DFT results

[DFT-HSE06] tetragonal Cr-Co-Ga compound CrCo5Ga4 [P4/mmm, no. 123], (101) face, 8.3 Å film: calculated bandgap energy = 0.00 eV
[DFT-HSE06] orthorhombic Mn-Al compound MnAl2 [Fddd, no. 70], (010) face, 3.9 Å film (remark: doubtful: it includes the strain energy of another functional's geometry): surface energy per unit area = 1.42 J/m^2
[r²SCAN+D4] rhombohedral Ag-In compound Ag7In6 [R-3m, no. 166]: volume per atom = 20.3 Å³ per atom
[DFT-r2SCAN] tetragonal Sc-Hf-Pt compound ScHf2Pt9 [P4/mmm, no. 123], neutral V_Hf, 24-atom cell: electronic density of states near the Fermi level (within about 0.4 eV) = 0.611 states/eV per atom
[rVV10] AlPSiS [P3m1], sheet, 2 layers (remark: doubtful: two programs disagree under rVV10): average electron effective mass = 0.77 mₑ
[DFT-HSE06] orthorhombic Ru-Co-Rh-Al compound RuCo2Rh3Al6 [Pmm2, no. 25]: formation energy = -1.00 eV/atom
[DFT-HSE06] orthorhombic copper(II) tantalate (CuTa2O6) [Imm2, no. 44]: lattice parameter along the a axis = 5.631 Å, lattice parameter b = 7.435 Å, c lattice constant = 5.194 Å
[DFT-r2SCAN] hexagonal strontium iron nitride Sr3FeN3 [P6_3/m, no. 176], neutral V_N, 28-atom cell, from the pure elements: E_form = 2.44 eV
[HSE06@PBE] antifluorite dilithium sulfide, neutral H_i, 48-atom cell: calculated energy of the lowest unoccupied state relative to the highest occupied state = 1.904 eV, net magnetic moment of the simulation cell (spin only) = 1 μ_B, maximum site-projected spin moment = 0.189 μ_B
[MS0] tetragonal calcium aluminum silicide CaAlSi [I4_1md, no. 109], Sb_Si, 1 in 10: electronic density of states near the Fermi level (within about 0.4 eV) = 0.296 states/eV per atom
[r²SCAN+SOC] NbPtPd4 [Cmmm]: calculated bandgap energy = 0.00 eV
[PBEsol+DMFT] tetragonal Heusler CoRh2Sb, (100) face, 5.9 Å film: maximum long-time d-shell magnetic moment in the paramagnetic phase = 1.876 μ_B, largest instantaneous d-electron local moment = 1.975 μ_B
[mBEEF] tetragonal Ce-Rh-Sn compound CeRh2Sn2 [P4/nmm, no. 129]: electronic density of states near the Fermi level (within about 0.2 eV) = 1.518 states/eV per atom, near-EF spin polarization = 60.03 %, maximum site-projected spin moment = 0.932 μ_B
[DFT-r2SCAN] InAl4As2Sb3 [Cm], (010) surface, 4.3 Å film: EA = 3.60 eV
[DFT (LDA)] cubic Ca-Mg-Ga compound CaMgGa2 [Fm-3m, no. 225], (110) face, 9.8 Å film (remark: doubtful: it includes the strain energy of another functional's geometry): surface energy per unit area = 0.99 J/m^2
[r²SCAN+SOC] hexagonal Hf-Cu compound HfCu2 [P6/mmm, no. 191], (10-11) face, 11.2 Å film (remark: doubtful: it includes the strain energy of another functional's geometry): surface energy per unit area = 1.81 J/m^2
[DFT-PBEsol] tetragonal Ti-V compound TiV3 [P4/nmm, no. 129], (100) face, 4.5 Å film: surface energy per unit area = 2.41 J/m^2
[HSEsol] tetragonal strontium arsenide Sr2As [I4/mmm, no. 139], (100) face, 9.5 Å film (remark: doubtful: it includes the strain energy of another functional's geometry): surface energy per unit area = 0.42 J/m^2
[PET-OMat-S (machine-learned potential)] VCo2Si3 [R3m]: Hill shear modulus = 74.25 GPa, VRH Young's modulus = 194.3 GPa, elastic modulus C11 = 262.4 GPa, elastic modulus C12 = 119.7 GPa, elastic modulus C13 = 122.8 GPa, elastic modulus C33 = 263.5 GPa
[HISS] hexagonal Sr-Cu compound SrCu3 [P6_3/mmc, no. 194], (11-20) face, 10.4 Å film: E_vac − EF = 3.11 eV
[DFT-r2SCAN] NdO2 [C2/m], (010) surface, 6.0 Å film: surface energy per unit area = 1.00 J/m^2
[HSEsol] hcp Al [P63/mmc], (10-11) surface, 6.5 Å film: E_vac − EF = 4.21 eV; vs observed: Al (fcc, Fm-3m): work function 4.19 eV
[DFT-r2SCAN] alpha-ditantalum carbide [P-3m1, no. 164]: volume per atom = 13.8 Å³ per atom; vs observed: volume 13.77 Å³/atom (293 K, diffraction)
[DFT-HSE06] La8RhGe5 [I-4], neutral N interstitial, 28-atom cell: electronic density of states near the Fermi level (within about 0.4 eV) = 0.287 states/eV per atom
[DFT-r2SCAN] hexagonal Co-Al compound Co2Al5 [P6_3/mmc, no. 194], Ru_Co (12-fold site), 1 in 8: lattice parameter along the a axis = 7.638 Å, c lattice constant = 7.583 Å, avg. dopant–NN distance (12 neighbors) = 2.643 Å, relative change in volume per atom = 1.564 %
[MACE-MPA-0 (machine-learned potential)] cubic magnesium scandium nitride Mg2Sc6N [Fm-3m, no. 225], (111) face, 5.2 Å film: surface energy per unit area = 1.04 J/m^2
[DFT-PBEsol] monoclinic SnZrCa2P2N2 [P2/m, no. 10]: volume per atom = 17.7 Å³ per atom
[DFT-HSE06] RbTlI2 [R3m], Hg substituting for Tl, 1 in 7: calculated maximum bandgap in the neighbourhood of the Fermi energy = 1.921 eV, calculated energy of the lowest unoccupied state relative to the highest occupied state = 0.852 eV, net magnetic moment of the simulation cell (spin only) = 1 μ_B, maximum site-projected spin moment = 0.473 μ_B
[DFT-HSE06] ScCoNiGe2 [I-4m2]: electronic density of states near the Fermi level (within about 0.2 eV) = 0.312 states/eV per atom, near-EF spin polarization = 8.26 %, maximum site-projected spin moment = 1.583 μ_B
[DFT-r2SCAN] hexagonal Rh6SrSiAs3 [P-6m2, no. 187]: lattice parameter along the a axis = 7.190 Å, c lattice constant = 3.805 Å
[DFT-PBEsol] orthorhombic Ti-In compound Ti5In3 [Cmmm, no. 65], Sn_In (next to 4 In and 8 Ti), 1 in 12: substitution energy E_sub = -0.25 eV
[optPBE-vdW] tetragonal Ga2SiSe [I-42d, no. 122], (110) face, 6.0 Å film: ionization energy = 5.18 eV